Calculated properties

Calculations on rhombohedral Ir4As4TeSe3 (R3) with DFT (PBEsol) yield a m_e* of 0.65 m_0.

With r2SCAN meta-GGA, we obtain for orthorhombic RuTiCN (Pmm2) a density of electronic states g(E) within roughly 0.2 eV on either side of the Fermi level of 0.579 states/eV per atom, a mean Fermi velocity ⟨v_F⟩ of 2.117 10⁵ m/s, a ħω_p (directional average) of 3.111 eV and a ρ_0λ averaged over transport directions of 15.75 10⁻¹⁶ Ω m².

Calculations on TiPdIn (Cmcm) (on the lattice of HfPdIn) with AM05 yield a density of electronic states g(E) within roughly 0.2 eV on either side of the Fermi level of 0.946 states/eV per atom, a spin polarization around the Fermi energy of -5.77 % and a largest local spin magnetic moment μ_spin of 0.238 μ_B.

With BEEF-vdW, we obtain for cubic Rh3Ti (Pm-3m) (uniaxial strain ε = -3% along [111]) a density of electronic states g(E) within roughly 0.2 eV on either side of the Fermi level of 0.952 states/eV per atom, a mean Fermi velocity ⟨v_F⟩ of 3.959 10⁵ m/s, a total energy per atom referenced to zero strain of 17.38 meV/atom and a longitudinal stress in uniaxial tension (+) or compression (−) of -12.69 GPa.

With HSE06 hybrid DFT, we obtain for tetragonal In5CuBa (P4/mmm) a bulk modulus B_0 of 40 GPa.

Calculations on Cu3AsSe2S2 (Cmm2) with r2SCAN-L yield a ΔE_f of -0.20 eV atom⁻¹.

Calculations on tetragonal Ru5MoSi4 (P4/mmm) with r2SCAN meta-GGA yield a ΔE_f of -0.55 eV atom⁻¹.

With PET-MAD-S 1.6 (machine-learned potential), we obtain for CaZn2Ga4 (I4/mmm) a volume per atom of 18.4 A^3/atom.

Calculations on Cu2AlBS4 (I-4) (+1.6% biaxial strain in the (001) plane, other dimensions held) with DFT (PBEsol) yield a minimum optical phonon frequency ω_min at the Γ point (imaginary modes negative) of 87.96 cm^-1.

Calculations on In2GaAlP3Sb (Cm) with DFT (PBEsol) yield a ΔE_f of -0.22 eV atom⁻¹.

With optB88-vdW, we obtain for monoclinic SnTeSe4 (C2/m) (remark: doubtful: the gap is so narrow that the bands may be crossed or inverted) a calculated E_gap of 0.13 eV.

Calculations on hexagonal RuTaC (P-62m) with MS0 yield a calculated E_gap of 0.00 eV.

Calculations on MgSiN2 (I-42d) (at 15 GPa) with mBEEF yield a volume per atom of 9.8 A^3/atom.

Calculations on monoclinic Ga2In2AsSbP2 (Pm) with HSE06 hybrid DFT yield a shortest Ga nearest-neighbour distance of 2.354 Å and a maximum first-shell Ga–neighbour separation r_max of 2.603 Å.

With DFT (PBEsol), we obtain for cubic GaZnScCa (F-43m) a ΔE_f of -0.38 eV atom⁻¹.

With PET-MAD-S 1.6 (machine-learned potential), we obtain for zinc-blende ZnS (F-43m) (-2% isotropic strain within the (111) plane) a volume per atom of 19.0 A^3/atom. Measurements on unstrained ZnS (F-43m) find a volume of 19.09 Å³/atom (diffraction).